MgScSi$_{2}$ in P4/mmm, tetragonal; AM05 (remark: without LO-TO splitting); ω$_{max}$(Γ) 336 cm^-1
TiInSn in Cmcm; r²SCAN (remark: without LO-TO splitting); ω$_{max}$(Γ) 234 cm^-1
ScAsO$_{4}$ in P2$_{1}$/c, monoclinic; r²SCAN (remark: without LO-TO splitting); ω$_{max}$(Γ) 799 cm^-1
CaAuZn2 in R3m; HSE (remark: without LO-TO splitting); ω$_{max}$(Γ) 192 cm^-1
ZrRuN in P4/nmm, tetragonal; r²SCAN (remark: without LO-TO splitting); ω$_{max}$(Γ) 613 cm^-1
Cu4Sn in I4/m, +0.8% biaxial strain in the (001) plane; PET-MAD-S 1.6 (machine-learned potential) (remark: without LO-TO splitting); ω$_{max}$(Γ) 188 cm^-1
AgNaSn2I6 in R3; WC (remark: without LO-TO splitting); ω$_{max}$(Γ) 155 cm^-1
Ga$_{2}$Se$_{5}$ in I4/m, tetragonal; PET-MAD-S 1.6+D3(BJ) (machine-learned potential) (remark: without LO-TO splitting); ω$_{max}$(Γ) 288 cm^-1
Rh$_{3}$AsP in I2$_{1}$2$_{1}$2$_{1}$, orthorhombic, +2.4% (100) biaxial strain; PET-OMat-S (machine-learned potential) (remark: without LO-TO splitting); ω$_{max}$(Γ) 359 cm^-1
ordered Hf$_{0.5}$Zr$_{1.5}$Zn in P4mm, tetragonal; r²SCAN (remark: without LO-TO splitting); ω$_{max}$(Γ) 198 cm^-1
SnGeHfO$_{6}$ in P312, trigonal; r²SCAN (remark: without LO-TO splitting); ω$_{max}$(Γ) 727 cm^-1
NaBiTe$_{2}$ in R3m, rhombohedral; PET-MAD-S 1.6 (machine-learned potential) (remark: without LO-TO splitting); ω$_{max}$(Γ) 140 cm^-1
LuAlNb$_{2}$O$_{8}$ in Cm, monoclinic; r²SCAN (remark: without LO-TO splitting); ω$_{max}$(Γ) 911 cm^-1
beta-NaFeO2-type MgSiN$_{2}$; r²SCAN (remark: without LO-TO splitting); ω$_{max}$(Γ) 968 cm^-1; vs experiment: highest zone-centre phonon 1026 cm⁻¹ (wurtzite-derived orthorhombic, powder, Raman)
epsilon-TiO, -2.4% (10$\bar{1}$0) biaxial strain; GFN1-xTB (tight binding) (remark: without LO-TO splitting); ω$_{max}$(Γ) 497 cm^-1
KAuSe in Cmcm, orthorhombic; r²SCAN (remark: without LO-TO splitting); ω$_{max}$(Γ) 230 cm^-1
TiNi$_{2}$Cu in I$\bar{4}$m2, tetragonal; SevenNet-l3i5 (machine-learned potential) (remark: without LO-TO splitting); ω$_{max}$(Γ) 286 cm^-1
PbCdSn$_{2}$Sb$_{4}$ in I$\bar{4}$, tetragonal, +1.6% (001) biaxial strain; PET-OMat-S (machine-learned potential) (remark: without LO-TO splitting); ω$_{max}$(Γ) 155 cm^-1
TeO$_{3}$ in P6$_{3}$22, hexagonal; GGA-PBEsol (remark: without LO-TO splitting); ω$_{max}$(Γ) 759 cm^-1
FeGa in Pm$\bar{3}$m, cubic; r²SCAN (remark: without LO-TO splitting); ω$_{max}$(Γ) 241 cm^-1
KHS in P2$_{1}$/m, monoclinic, +2.4% (001) biaxial strain; GGA-PBEsol (remark: without LO-TO splitting); ω$_{max}$(Γ) 2554 cm^-1
CdIn$_{4}$P$_{4}$Se in R3m, rhombohedral; GGA-PBEsol (remark: without LO-TO splitting); ω$_{max}$(Γ) 322 cm^-1
ordered W$_{0.5}$Mo$_{0.5}$Rh in Pmmm, orthorhombic; HISS (remark: without LO-TO splitting); ω$_{max}$(Γ) 258 cm^-1
K$_{2}$PbSnBi$_{2}$ in P3m1, trigonal; PBEsol+D3(BJ) (remark: without LO-TO splitting); ω$_{max}$(Γ) 155 cm^-1